First-principles data

Compound & Space group & Case & Functional & Result & observed \\
\hline
tetragonal CoPtNi$_{2}$Al$_{4}$ & #139 & silicon incorporated on the aluminum sublattice, on 1 of 16 sublattice sites & PBEsol & lattice constant a 5.876 Å; lattice constant c 5.717 Å; mean dopant-site bond length (CN = 8) 2.456 Å; ΔV/V (per-atom volumes) -0.465 % & - \\
Ag2HgGeTe4 & I-4 & Cd substituting for Hg, 1 in 4 & r2SCAN & lattice constant a 6.432 Å; lattice constant c 12.51 Å; mean dopant-site bond length (CN = 4) 2.830 Å; ΔV/V (per-atom volumes) -0.023 % & - \\
orthorhombic Pd$_{7}$BiAs$_{2}$ & #69 & gold incorporated on the palladium sublattice (4-fold site), on 1 of 21 sublattice sites & r2SCAN & lattice constant a 5.698 Å; b-axis lattice constant 6.053 Å; lattice constant c 19.92 Å; mean dopant-site bond length (CN = 4) 2.657 Å; ΔV/V (per-atom volumes) 0.951 % & - \\
rock-salt PbTe & - & - & PBEsol & lattice constant a 6.445 Å & a = 6.46 Å (cubic, 298 K) \\
orthorhombic Cd$_{6}$SSe$_{5}$ & #65 & - & r2SCAN & lattice constant a 5.650 Å; b-axis lattice constant 16.94 Å; lattice constant c 5.650 Å; ρ$_{calc}$ 6.763 g cm⁻³; average nearest-neighbor distance 2.794 Å; minimum interatomic distance 2.722 Å & - \\
monoclinic MgV$_{2}$O$_{6}$ & #12 & - & r2SCAN & lattice constant a 9.758 Å; b-axis lattice constant 3.443 Å; lattice constant c 7.018 Å & a = 9.28, b = 3.501, c = 6.731 Å (powder, X-ray diffraction, on the paper's own axes) \\
monoclinic Zr$_{2}$TaNb$_{3}$N$_{6}$ & #6 & phosphorus incorporated on the nitrogen sublattice (next to 3 Nb and 3 Zr), on 1 of 12 sublattice sites & r2SCAN & lattice constant a 3.071 Å; b-axis lattice constant 5.637 Å; lattice constant c 8.157 Å; mean dopant-site bond length (CN = 6) 2.403 Å; ΔV/V (per-atom volumes) 4.440 % & - \\
cubic Ti$_{3}$Pt & #223 & tungsten incorporated on the platinum sublattice, on 1 of 8 sublattice sites & r2SCAN & lattice constant a 5.031 Å; mean dopant-site bond length (CN = 12) 2.816 Å; ΔV/V (per-atom volumes) 0.525 % & - \\
L12 Fe$_{3}$Ga & - & bismuth incorporated on the gallium sublattice, on 1 of 8 sublattice sites & r2SCAN & lattice constant a 3.682 Å; mean dopant-site bond length (CN = 12) 2.692 Å; ΔV/V (per-atom volumes) 3.407 % & - \\
Al$_8$MoTaTi$_2$ & No. 6 & - & r2SCAN & lattice constant a 3.899 Å; b-axis lattice constant 7.869 Å; lattice constant c 6.393 Å; ρ$_{calc}$ 5.231 g cm⁻³; average nearest-neighbor distance 2.683 Å; avg. distance from Mo to its 12 NNs 2.817 Å & - \\
tetragonal Cs$_{4}$In$_{2}$SeCl$_{9}$ & #139 & intermediate pair configuration & r2SCAN & lattice constant a 10.66 Å; lattice constant c 21.00 Å; closest separation of the Se atom pair 5.269 Å & - \\
triclinic Ir$_{7}$Rh$_{3}$ & #2 & iron incorporated on the rhodium sublattice (next to 12 Ir), on 1 of 9 sublattice sites & r2SCAN & lattice constant a 3.826 Å; b-axis lattice constant 5.412 Å; lattice constant c 7.161 Å; mean dopant-site bond length (CN = 12) 2.691 Å; ΔV/V (per-atom volumes) -0.257 % & - \\
In5GaN4As2 & P1 & P substituting for As (next to 1 Ga and 3 In), 1 in 4 & r2SCAN & lattice constant a 3.706 Å; b-axis lattice constant 6.100 Å; lattice constant c 9.900 Å; mean dopant-site bond length (CN = 4) 2.439 Å; ΔV/V (per-atom volumes) -0.908 % & - \\
trigonal Zr$_{2}$Pd$_{4}$ZnAl & #164 & - & r2SCAN & lattice constant a 4.282 Å; lattice constant c 8.570 Å; ρ$_{calc}$ 8.547 g cm⁻³; average nearest-neighbor distance 2.644 Å; minimum interatomic distance 2.579 Å & - \\
orthorhombic Sc$_{2}$Pt$_{4}$AlGe & #38 & iridium incorporated on the platinum sublattice (next to 1 Al, 2 Ge, 4 Pt and 4 Sc), on 1 of 12 sublattice sites & r2SCAN & lattice constant a 7.174 Å; b-axis lattice constant 3.517 Å; lattice constant c 10.44 Å; mean dopant-site bond length (CN = 11) 2.838 Å; ΔV/V (per-atom volumes) -0.272 % & - \\
rhombohedral Mg$_{2}$Pb$_{2}$SnS$_{5}$ & #160 & - & r2SCAN & lattice constant a 3.966 Å; lattice constant c 49.85 Å & - \\
tetragonal Pt$_{2}$CuAl & #123 & scandium incorporated on the copper sublattice, on 1 of 8 sublattice sites & r2SCAN & lattice constant a 3.993 Å; lattice constant c 3.520 Å; mean dopant-site bond length (CN = 12) 2.778 Å; ΔV/V (per-atom volumes) 2.023 % & - \\
tetragonal NiAl & #141 & gold incorporated on the nickel sublattice, on 1 of 18 sublattice sites & r2SCAN & lattice constant a 3.499 Å; lattice constant c 7.911 Å; mean dopant-site bond length (CN = 12) 2.653 Å; ΔV/V (per-atom volumes) 1.950 % & - \\
Cd2Hg2STe3 & Cm & As substituting for Te (site 1 of 3), 8.33% As & r2SCAN & lattice constant a 14.95 Å; b-axis lattice constant 4.504 Å; lattice constant c 7.780 Å; mean dopant-site bond length (CN = 4) 2.573 Å; ΔV/V (per-atom volumes) -1.758 % & - \\
TiF & - & chlorine incorporated on the fluorine sublattice in a sheet, on 1 of 18 sublattice sites & r2SCAN & lattice constant a 2.962 Å; thickness between the outermost atoms 5.176 Å; mean dopant-site bond length (CN = 3) 2.491 Å; areal strain based on area per atom 0.661 % & - \\
Y2ZnO4 & C2/m & Ga substituting for Zn, 1 in 4 & HSE06 & lattice constant a 13.24 Å; b-axis lattice constant 3.609 Å; lattice constant c 9.592 Å; mean dopant-site bond length (CN = 2) 1.812 Å; ΔV/V (per-atom volumes) 0.649 % & - \\
tetragonal Hf$_{2}$ZrNi & #123 & tantalum incorporated on the hafnium sublattice, on 1 of 16 sublattice sites & r2SCAN & lattice constant a 3.178 Å; lattice constant c 7.503 Å; ΔV/V (per-atom volumes) -0.572 % & - \\
In4Ga4Se5Te3 & Pm & - & r2SCAN+D3(BJ) & lattice constant a 6.962 Å; b-axis lattice constant 4.008 Å; lattice constant c 16.86 Å & - \\
monoclinic Y$_{3}$Zn$_{4}$Al$_{7}$ & #12 & - & r2SCAN & lattice constant a 15.80 Å; b-axis lattice constant 4.176 Å; lattice constant c 9.792 Å & - \\